ScCuTe2 [P-421m, #113] was studied in r2SCAN+D3(BJ), where its CBM effective mass equals 0.43 mₑ.
In the lab, CdP2 (P43212) shows a band gap of 2.02 eV (single crystal, 293 K). CdP2 [I4122] was studied in SCAN, where its calculated lowest direct band-gap energy E_dir equals 1.833 eV.
NbTi5C6 [P-3m1, #164] (-1.5% uniaxial strain parallel to [0001]) was studied in GFN1-xTB (tight binding) (remark: without LO-TO splitting), where its highest phonon wavenumber at q = 0 (without LO–TO splitting) equals 637 cm-1.
In experiments on unstrained PdIn (Pm-3m), a = 3.243 Å. Within DFT-r2SCAN, PdIn [Pm-3m] (+2.25% uniaxial strain along [111]) is found to have an a of 3.277 Å, a D_calc of 10.45 g/cm3, a ⟨dNN⟩ of 2.819 Å, a minimum distance from In to its nearest neighbors of 2.819 Å, a longest In bond length in the first coordination shell of 2.893 Å and a mean ε_trans of -0.677 %.
SnGe8Si3 [P3m1, #156] was studied in PET-OMAD-S (machine-learned potential), where its lowest zone-centre optic mode frequency (negative when imaginary) equals 36.65 cm-1.
ordered Sc0.25In0.25Al0.5N [P-4m2, #115] ((001) biaxial strain, ε∥ = +2.4%, ε⊥ = 0) was studied in DFT-HSE06, where its calculated electronic band gap equals 2.91 eV.
Within DFT-HSE06, ordered Hf0.5Zr0.5V5 [C2/m, #12] (+0.8% (001) biaxial strain) is found to have a N(E) within ~0.4 eV of EF of 1.125 states/eV per atom, an energy relative to the unstrained structure of 1.313 meV per atom and a mean biaxial stress (tension positive) of 1.693 GPa.
Within DFT-r2SCAN, MnPd5P [P4/mmm, #123] is found to have a calculated electronic band gap of 0.00 eV.
Experiment gives unstrained Nb2O5 (C2/m) a volume of 14.64 Å³/atom (diffraction). R-Nb2O5 (-3% uniaxial strain parallel to [001]) was studied in BLYP, where its volume equals 14.5 Å³/atom.
CsLiSO4 [F-43m, #216] was studied in r2SCANh, where its calculated electronic band gap equals 6.86 eV.
SrPtSn2Si [I4mm, #107] was studied in rev-vdW-DF2 (remark: without LO-TO splitting), where its highest phonon wavenumber at q = 0 (without LO–TO splitting) equals 352 cm-1.
Within MACE-MPA-0 (machine-learned potential), Ba6In2ON [Fm-3m, #225] is found to have a heat of formation of -0.82 eV/atom.
Within DFT-HSE06, FePt2In [P4/mmm, #123] (remark: not the ground state) is found to have a calculated electronic band gap of 0.00 eV.
Within AM05, TiNiCuAl [F-43m] is found to have a N(E) within ~0.2 eV of EF of 0.503 states/eV per atom and a ⟨vF⟩ of 3.104 10⁵ m/s.
MgMoSe4 [C2/c, #15] (-3% (010) biaxial strain) was studied in DFT-r2SCAN, where its N(E) within ~0.4 eV of EF equals 0.394 states/eV per atom.
Within DFT-HSE06, ZrVGe [P4/nmm] is found to have a N(E) within ~0.2 eV of EF of 0.327 states/eV per atom, a GH of 87.63 GPa, a VRH-averaged elastic modulus E of 223.0 GPa, a C11 of 225.3 GPa, a C12 of 170.2 GPa and a C13 of 88.59 GPa.